| formula | space group | system | theory | remark | result | observed |
|---|---|---|---|---|---|---|
| NaCl-type HgS | - | started as R3m | rev-vdW-DF2 | - | mass per unit volume 9.122 g/cc; nearest-neighbor distance averaged over all atoms 2.767 angstrom; unit-cell parameter a 5.533 angstrom; shortest Hg–X distance (X any atom) 2.767 angstrom | HgS (cinnabar, P3121): density 8.18 g/cm³ (298 K, approximate) |
| LiAgAsCl | Pmmn | - | PBE+D3 | doubtful: it includes the strain energy of another functional's geometry | formation energy -0.68 eV/atom | - |
| ScTaInC | P-6m2 | P-6m2 order with 33% unlike pairs | RPBE | - | density of states N(E) averaged over approximately EF ± 0.4 eV 0.366 states/eV per atom | - |
| BaCaZr₂O₆ | Imm2 | -1.5% uniaxial strain along [100] | rigid-ion Morse (force field) | - | volume 13.9 A^3/atom | - |
| ScAuZn | P6₃/mmc | - | PBE | - | formation energy -0.62 eV/atom | - |
| SiGe | P-6m2 | +0.8% uniaxial strain along [11-20] | Tersoff (force field) | - | volume 21.4 A^3/atom | - |
| SrTiRu₂Si₂ | P4mm | - | PBE | - | formation energy -0.49 eV/atom | - |
| TaSnS₄ | P3̄m1 | - | optB88-vdW | doubtful | density of states N(E) averaged over approximately EF ± 0.4 eV 0.410 states/eV per atom | - |
| ordered Si₀.₁₂₅Ge₀.₈₇₅ | Pmm2 | - | PBE | - | volume 23.5 A^3/atom | - |
| half-Heusler MgAuSn | - | - | MACE-MPA-0 (machine-learned potential) | - | volume 23.0 A^3/atom | volume 21.95 Å³/atom (diffraction) |
| SnSSe | P3m1 | +0.8% biaxial strain in the (0001) plane | SevenNet-0+D3(BJ) (machine-learned potential) | - | elastic strain energy 1.000 meV atom⁻¹; mean in-plane normal stress in the tension-positive convention 0.848 GPa | - |
| YSc₂N₃ | Immm | at 4 GPa | PET-OMAD-S (machine-learned potential) | without LO-TO splitting | highest optical phonon frequency at Γ 565 cm-1 | - |
| Hf₂CrN₃ | P3̄m1 | +3% biaxial strain in the (0001) plane | PBE | - | unit-cell parameter a 3.259 angstrom; mass per unit volume 11.26 g/cc; nearest-neighbor distance averaged over all atoms 2.214 angstrom; maximum first-shell Hf–neighbour separation r_max 2.304 angstrom; ε⊥ (normal to the (0001) plane) -2.733 % | - |
| HfTa2NbSi4 | Pmm2 | - | PBEsol | - | density of states N(E) averaged over approximately EF ± 0.2 eV 0.466 states/eV per atom | - |
| MgZn₂O₃ | Cm | - | SevenNet-l3i5 (machine-learned potential) | - | volume 12.3 A^3/atom | - |
| ZrTiSnSe₆ | - | sheet | LDA | doubtful | conduction band minimum below the vacuum level 5.49 eV | - |
| Pb₃Ti₂O₇ | I4/mmm | on the lattice of Pb3Zr2O7 | HSE03 | - | calculated energy gap 2.90 eV | - |
| ScCrH₂ | Pmmm | - | PBEsol | - | softest optical mode frequency at q = 0 (negative if unstable) 166.2 cm-1 | - |
| LiAgFe₂O₄ | P2/m | - | PET-OMat-S (machine-learned potential) | without LO-TO splitting | highest optical phonon frequency at Γ 638 cm-1 | - |
| LiNbS₃ | R3c | +1.5% biaxial strain in the (0001) plane | PBE | - | calculated energy gap 0.86 eV | - |
| TiBiFe₂O₆ | R3 | - | PBE | not the ground state | volume 12.0 A^3/atom | - |
| Sc₅In₂N₇ | C2/m | - | PBE | - | CBM effective mass 0.39 m_e | - |
| Ba₄CdO₅ | I4/mmm | - | PBEsol | - | formation energy -2.41 eV/atom | - |
| Sn₃MgO₄ | P4mm | - | PBE+D3(BJ) | - | formation energy -1.59 eV/atom | - |
| PbHg₂ZnTe₄ | Pmm2 | -0.5% biaxial strain in the (001) plane | PBE | - | volume 37.9 A^3/atom | - |
| Mn2SeTe | P-6m2 | +2.4% biaxial strain in the (0001) plane | PBE | - | unit-cell parameter a 4.015 angstrom; c-axis lattice parameter 6.219 angstrom; mass per unit volume 6.053 g/cc; nearest-neighbor distance averaged over all atoms 2.764 angstrom; minimum first-shell distance around Te 2.849 angstrom; maximum first-shell Te–neighbour separation r_max 2.849 angstrom | - |
| Sb₂Se₂Te | R3m | +2% biaxial strain in the (0001) plane | PBE+D3(BJ) | - | ε⊥ (normal to the (0001) plane) -2.146 % | - |
| MoS2 | - | sheet, +2.4% biaxial strain in its plane | PBE | without LO-TO splitting | highest optical phonon frequency at Γ 446 cm-1 | - |
| WIr | P4/mmm | - | PET-MAD-S 1.6 (machine-learned potential) | - | volume 14.9 A^3/atom | WIr (Pmma): volume 14.78 Å³/atom (diffraction) |
| Li2MgGeO4 | C2/m | - | HSE06@PBE | - | calculated energy gap 5.28 eV | Li2MgGeO4 (orthorhombic Pmn2_1, Pmn21): band gap 5.47 eV (powder, 300 K, diffuse reflectance spectroscopy) |
| FeMo₂ | P3̄m1 | P-3m1 order with 50% unlike pairs | MS2 | - | volume 14.3 A^3/atom | - |
| Mg₂CoMnO₅ | Ima2 | - | r2SCAN | - | magnetic moment 0.00 μ_B/atom | - |